Compound & Space group & System & Method & Remark & Result & lab value \\
\hline
HgMnSSe & P3m1, No. 156 & at 1 GPa & PBEsol & - & largest local magnetic moment (spin contribution) 4.237 μ_B & - \\
MnO & R-3m, No. 166 & -1.5% isotropic strain within the (0001) plane & PBE & - & largest local magnetic moment (spin contribution) 4.213 μ_B & unstrained MnO (NaCl type, rhombohedrally distorted, R-3m): ordered moment = 4.7 μB (for Mn) \\
Cl7K3Mn2 & I4/mmm, No. 139 & - & PBE & - & largest local magnetic moment (spin contribution) 4.339 μ_B & - \\
CoCsO8Te2 & C2/m, No. 12 & - & PBE+U & - & largest local magnetic moment (spin contribution) 3.100 μ_B & - \\
NbO6V2 & P-3m1, No. 164 & same cell size and shape as NbZr2O6 & PBE & doubtful & largest local magnetic moment (spin contribution) 1.290 μ_B & - \\
α-MnTe & - & - & revTPSS & - & largest local magnetic moment (spin contribution) 4.115 μ_B & ordered moment = 4.62 μB (for Mn, at 2 K, by neutron diffraction, on a single crystal) \\
lithium niobate-type FeO3Ti & - & same cell size and shape as ScFeO3 & r²SCAN+rVV10 & - & largest local magnetic moment (spin contribution) 3.734 μ_B & unstrained FeO3Ti (ilmenite, R-3): ordered moment = 4 μB (for Fe) \\
CCr3FeY & P6/mmm, No. 191 & - & PBE & - & largest local magnetic moment (spin contribution) 1.790 μ_B & - \\
Hf2O8TiV & Cm, No. 8 & +2% isotropic strain within the (100) plane & r2SCAN & - & largest local magnetic moment (spin contribution) 0.744 μ_B; energy relative to the unstrained structure 8.418 meV per atom; average in-plane normal stress (+ tensile, − compressive) 5.084 GPa & - \\
NiO3Sn & R3c, No. 161 & - & revPBE & - & largest local magnetic moment (spin contribution) 1.494 μ_B & - \\
calcite-type CNiO3 & - & - & PBE+U & not the ground state & largest local magnetic moment (spin contribution) 1.774 μ_B & ordered moment = 1.9 μB (for Ni, at 4.5 K, by neutron diffraction, on a powder) \\
MnRb2Te2 & Ibam, No. 72 & -2.25% isotropic strain within the (001) plane & mBJ & - & largest local magnetic moment (spin contribution) 4.315 μ_B & - \\